First-principles data

Q: What does r2SCAN+rVV10 give for trigonal N2SeTa2 (P-3m1)?
A: The volume is 13.8 Å³ per atom.

Task: estimate the DFT (r2SCAN) result for trigonal O2SSeSr2Zn2 (P3m1).
Answer: volume 19.9 Å³ per atom

Q: What does DFT (r2SCAN) give for rhombohedral Be2CLi4O2 (R-3m)?
A: The volume is 7.2 Å³ per atom.

Q: What does r2SCAN+rVV10 give for triclinic O6ReTa (P-1) (spin polarization neglected)?
A: The volume is 12.9 Å³ per atom.

Q: What does r2SCAN+rVV10 give for Mg4AsCl5 (C2/m)?
A: The volume is 21.7 Å³ per atom.

Q: What does DFT (r2SCAN) give for LiSbO3 (Fddd)?
A: The volume is 11.6 Å³ per atom.
In experiments on LiSbO3 (Pnna), the volume is 10.78 Å³/atom (diffraction).

Q: What does DFT (r2SCAN) give for orthorhombic Al6HRe (Cmcm) (spin polarization neglected)?
A: The volume is 14.3 Å³ per atom.

Q: What does hybrid DFT (HSE06) give for tetragonal C2CaK2N4 (P-4)?
A: The volume is 21.9 Å³ per atom.

Task: estimate the hybrid DFT (HSE06) result for orthorhombic disilicon dinitride oxide (Cmc21).
Answer: volume 11.9 Å³ per atom
Experiment gives it a volume of 11.70 Å³/atom (diffraction).

Task: estimate the r2SCAN+rVV10 result for tetragonal AgPb2Se6 (I4/mcm).
Answer: volume 25.0 Å³ per atom

Task: estimate the r2SCAN+rVV10 result for MgZn2S3 (Cmc21).
Answer: volume 20.4 Å³ per atom

Q: What does DFT (r2SCAN) give for tetragonal Ga3Ge4Rh3 (I-42m)?
A: The volume is 16.3 Å³ per atom.

Q: What does r2SCAN+rVV10 give for tetragonal HRaSbYb (P4/nmm)?
A: The volume is 27.7 Å³ per atom.

Task: estimate the DFT (r2SCAN) result for trigonal K2La3Na3O7 (P3m1).
Answer: volume 17.9 Å³ per atom

Q: What does DFT (r2SCAN) give for La2O2Se (P-3m1)?
A: The volume is 20.8 Å³ per atom.
Experiment gives it a volume of 20.44 Å³/atom (diffraction).

Q: What does r2SCAN+rVV10 give for CsGaSe2-mC16 (C2/c)?
A: The volume is 33.3 Å³ per atom.

Task: estimate the r2SCAN+D4 result for AuOF (P212121).
Answer: volume 13.8 Å³ per atom

Q: What does r2SCAN+rVV10 give for Na2PbF6 (P-31m)?
A: The volume is 13.9 Å³ per atom.

Task: estimate the DFT (r2SCAN) result for TlHCO2 (Pnna).
Answer: volume 15.6 Å³ per atom

Task: estimate the r2SCAN+rVV10 result for Cs2SnO2 (P21/c).
Answer: volume 27.5 Å³ per atom

Q: What does DFT-PBE give for tetragonal CsInNi5Se2 (P4/mmm)?
A: The volume is 18.2 Å³ per atom.

Q: What does DFT-PBE give for cubic BaPt (Fm-3m)?
A: The volume is 33.2 Å³ per atom.
Experimentally, BaPt (P63/mmc) has a volume of 30.01 Å³/atom (293 K, diffraction).

Task: estimate the DFT (r2SCAN) result for tetragonal BeCa2Ge2O7 (P-421m).
Answer: volume 12.3 Å³ per atom

Task: estimate the r2SCAN+rVV10 result for tetragonal LiOsP (P4/nmm).
Answer: volume 15.3 Å³ per atom

Q: What does r2SCAN+rVV10 give for tetragonal InIr2P2 (I4/mmm)?
A: The volume is 19.5 Å³ per atom.

Task: estimate the r2SCAN+rVV10 result for LiYTiO4 (P-421m).
Answer: volume 11.3 Å³ per atom

Task: estimate the r2SCAN+rVV10 result for cubic As4Ir4K3 (I-43m).
Answer: volume 20.4 Å³ per atom

Task: estimate the DFT (r2SCAN) result for orthorhombic BaClO2Sb (Cmcm).
Answer: volume 21.1 Å³ per atom
In experiments on it, the volume is 20.63 Å³/atom (diffraction).

Task: estimate the DFT (r2SCAN) result for Ni3Te2 (P21/m).
Answer: volume 17.3 Å³ per atom
Experimentally, it has a volume of 17.41 Å³/atom (diffraction).

Task: estimate the r2SCAN+rVV10 result for cubic AgBa2Pd (Fm-3m).
Answer: volume 30.1 Å³ per atom

Task: estimate the r2SCAN+rVV10 result for CsBaSrPt (P3m1).
Answer: volume 53.0 Å³ per atom

Task: estimate the r2SCAN+rVV10 result for orthorhombic FLuSe (Pmmn).
Answer: volume 22.5 Å³ per atom